With r²SCAN, we obtain for LaAgOSe (P4/nmm) (+2% uniaxial strain along [001]) (remark: without LO-TO splitting) a highest phonon wavenumber at q = 0 (without LO–TO splitting) of 439 cm^-1.

With LDA, we obtain for NbSn3S8 (P-3m1) (at 0.5 GPa) (remark: without LO-TO splitting) a highest phonon wavenumber at q = 0 (without LO–TO splitting) of 341 cm^-1.

With SevenNet-0 (machine-learned potential), we obtain for CsLiPdF6 (P312) (remark: without LO-TO splitting) a highest phonon wavenumber at q = 0 (without LO–TO splitting) of 584 cm^-1.

With PET-MAD-S 1.6 (machine-learned potential), we obtain for BAl6Sb3As4 (C2/m) (remark: without LO-TO splitting) a highest phonon wavenumber at q = 0 (without LO–TO splitting) of 275 cm^-1.

Calculations on InSi2HS (P3m1) with rev-vdW-DF2 (remark: without LO-TO splitting) yield a highest phonon wavenumber at q = 0 (without LO–TO splitting) of 2098 cm^-1.

Calculations on SrCuInSe3 (P21/m) with PET-OMAD-S+D3(BJ) (machine-learned potential) (remark: without LO-TO splitting) yield a highest phonon wavenumber at q = 0 (without LO–TO splitting) of 207 cm^-1.

With GGA-PBEsol, we obtain for CaAsPN4 (Cc) (remark: without LO-TO splitting) a highest phonon wavenumber at q = 0 (without LO–TO splitting) of 1028 cm^-1.

With GGA-PBEsol, we obtain for KSrRhF6 (P312) (remark: without LO-TO splitting) a highest phonon wavenumber at q = 0 (without LO–TO splitting) of 523 cm^-1.

Experimentally, HgS (P3221) has a highest zone-centre phonon of 342 cm⁻¹ (Raman and infrared spectroscopy). With LDA, we obtain for cinnabar (HgS) (remark: without LO-TO splitting) a highest phonon wavenumber at q = 0 (without LO–TO splitting) of 321 cm^-1.

When InSe (γ (3R), R3m) is measured, the highest zone-centre phonon is 225 cm⁻¹ (single crystal, A1 nonpolar mode, Raman scattering). With MACE-MPA-0+D3(BJ) (machine-learned potential), we obtain for InSe (C2/m) (remark: without LO-TO splitting) a highest phonon wavenumber at q = 0 (without LO–TO splitting) of 221 cm^-1.

Calculations on HgInCl (F-43m) with SevenNet-l3i5 (machine-learned potential) (remark: without LO-TO splitting) yield a highest phonon wavenumber at q = 0 (without LO–TO splitting) of 42 cm^-1.

In the lab, unstrained Mg2Si (Fm-3m) shows a highest zone-centre phonon of 267 cm⁻¹ (at 300 K). Calculations on cubic Mg2Si (+1.2% uniaxial strain along [001]) with HSE (remark: without LO-TO splitting) yield a highest phonon wavenumber at q = 0 (without LO–TO splitting) of 278 cm^-1.